First-principles data

We ran r2SCAN on Tl2PdCl6 in Fm-3m, #225 (temperature: 600, doping: 21) and found that its m*_cond (n-type, n = 10²¹ cm⁻³, T = 600 K) is 1.02 m_0, its Nv*K* at 600 K for an electron density of 10²¹ cm⁻³ is 1.5, its peak thermoelectric power factor (PF) for electrons along the most favorable axis at 600 K with a constant relaxation time of 10 fs is 22.4 μW/(cm K²), its conductivity effective mass m*c at 600 K for a hole concentration of 10²¹ cm⁻³ is 2.45 m_0, its Fermi surface complexity factor at a hole concentration of 10²¹ cm⁻³ and 600 K is 4.4 and its (S²σ)_max for hole doping along the highest-PF axis (CRTA, τ = 10 fs, T = 600 K) is 64.8 μW/(cm K²).
When LuZn3N3 in P63/mmc is calculated with HSE06, the computed minimum vertical gap between the valence and conduction bands is 1.66 eV, the calculated density is 8.11 g/cm3 and the decomposition energy ΔEd (compound minus competing phases) is 13 meV/atom.
We ran PBEsol, at 300 K with vibrations on YRu2B2 in I4/mmm, #139 and found that its atomic volume at 300 K with phonon contributions (PBEsol) is 14.22 Å³/atom.
We ran r2SCAN on La3Ru in Pnma and found that its transport spin polarization (negative if minority spins dominate) is 0.0 %, its smallest unscreened plasma frequency for any polarisation direction is 1.68 eV, its ħω_p (largest principal component) is 1.86 eV, its ρλ product is 32.6 10⁻¹⁶ Ω m², its resistivity–mean free path product along the most favorable axis is 28.6 10⁻¹⁶ Ω m² and its ρλ along the worst axis is 35.8 10⁻¹⁶ Ω m².
When emplectite BiCuS2 is calculated with r²SCAN+rVV10, averaged at 300 K, the direction-averaged hole mass is 2.29 m_0.
We ran r2SCAN on CaFe2O4-type SrSc2O4 and found that its highest hole effective mass in any crystal direction is 3.32 m_0, its splitting between the top two valence bands at the VBM is 0.03 eV, its smallest splitting between the lowest and next conduction bands near the conduction band minimum is 0.25 eV, its smallest energy separation to the next band among states near the valence band maximum is 0.00 eV, its energy separation between the CBM and the opposite-spin conduction band edge is 0.00 eV and its magnitude of the exchange splitting of the valence band edge is 0.00 eV.
When Mg5Ga3 in P-31m, #162 is calculated with r2SCAN, the computed band gap is 0.00 eV.
We ran rev-vdW-DF2 on Nb7Mo2Pd in R-3m, #166 and found that its magnetic moment is 0.00 μB/atom.
When Na2TmTl5 in P4/mmm is calculated with PBEsol, the constant-volume pressure rise per kelvin at 300 K from DFT-PBEsol is 2.72 MPa/K and the (∂T/∂P)_S at 300 K from PBEsol is 18.1 K/GPa.
When Y2BiPa3O12 in Cmmm, #65 is calculated with r2SCAN, the E_form is -3.62 eV atom⁻¹.
We ran PBEsol on cubic Nb3Sn and found that its V/N is 18.2 Å³/atom. In experiments on Nb3Sn (Pm-3n), the volume is 18.49 Å³/atom (diffraction).
We ran PBEsol on Rb4Tl5Bi3F18 in P3, #143 and found that its magnetic moment is 0.00 μB/atom.
When BaCd3In2 in P6/mmm, #191 is calculated with PBE, the E_form is -0.23 eV atom⁻¹.
When BeSi2O5 in P2/c, #13 is calculated with r2SCAN, the E_form is -2.99 eV atom⁻¹.
When Tl5Se2Br in I4/mcm, #140 is calculated with r²SCAN+rVV10, the magnetic moment is 0.00 μB/atom.
When CsBrF6 in R-3, #148 is calculated with HSE06, the computed band gap is 5.24 eV.